Simulation summary

compound  space group  system  method  remark  result  experimental value
alpha-tantalum hemicarbide  -  (11-20) plane strained biaxially by +1.6%  DFT (r2SCAN)  -  cell parameter a 3.141 Å; c-axis lattice parameter 5.021 Å; density 14.67 g/cm³; nearest-neighbor distance averaged over all atoms 2.192 Å; smallest first-neighbour distance of carbon 2.192 Å; longest C bond length in the first coordination shell 2.221 Å  unstrained Ta2C (P-3m1): a = 3.106, c = 4.946 Å (293 K, diffraction), density 14.9 g/cm³ (X-ray density)
magnesium sulphide  #59  -  DFT (PBEsol)  -  volume per atom 24.3 Å³ per atom  MgS (Fm-3m): volume 17.61 Å³/atom (diffraction)
CdHg2ZnTe2S2  Cm  -  DFT (PBEsol)  -  G<sub>VRH</sub> 16.91 GPa; Young's modulus E in the Hill approximation 45.71 GPa; highest Γ-point phonon frequency of the simulation cell 276.8 cm-1; enthalpy of mixing ΔH<sub>mix</sub> from the Cm end members CdHg<sub>2</sub>ZnTe<sub>4</sub> and CdHg<sub>2</sub>ZnS<sub>4</sub> 48.02 meV atom⁻¹; ν<sub>VRH</sub> 0.351; polycrystalline longitudinal sound velocity 3.316 km/s  -
ε-Ag<sub>3</sub>Sn  #59  -  hybrid DFT (HSE06)  without LO-TO splitting  highest Γ-point phonon frequency 155 cm-1  -
BeH2  I-42d  -2.4% uniaxial strain along [100]  PET-OMAD-S+D3(BJ) (machine-learned potential)  -  volume per atom 7.0 Å³ per atom  unstrained BeH2 (Ibam): volume 8.09 Å³/atom (diffraction)
PbCd<sub>3</sub>Se<sub>3</sub>Te  #25  (010) plane strained biaxially by -3%  MACE-MPA-0+D3(BJ) (machine-learned potential)  -  volume per atom 32.4 Å³ per atom  -
ZrInAl<sub>2</sub>  #123  -  DFT (PBEsol)  -  C<sub>33</sub> 168.8 GPa; C<sub>44</sub> 54.78 GPa; directionally averaged bare plasma frequency 6.385 eV; ab-plane unscreened plasma frequency 6.292 eV; Drude ħω_p (c-axis component) 6.567 eV; direction-averaged ρλ 9.651 10⁻¹⁶ Ω m²  -
rhombohedral aluminium carbide  -  shear strain of +2.25% between the [1-100] and [0001] directions  DFT (PBEsol)  -  lowest zone-center optical phonon frequency (negative if imaginary) 164.8 cm-1; relative permittivity ε<sub>r</sub> (electronic contribution, averaged over directions) 8.108; direction-averaged n(0) 2.847  unstrained Al4C3 (hexagonal, R-3m): refractive index 2.7 (at 589 nm)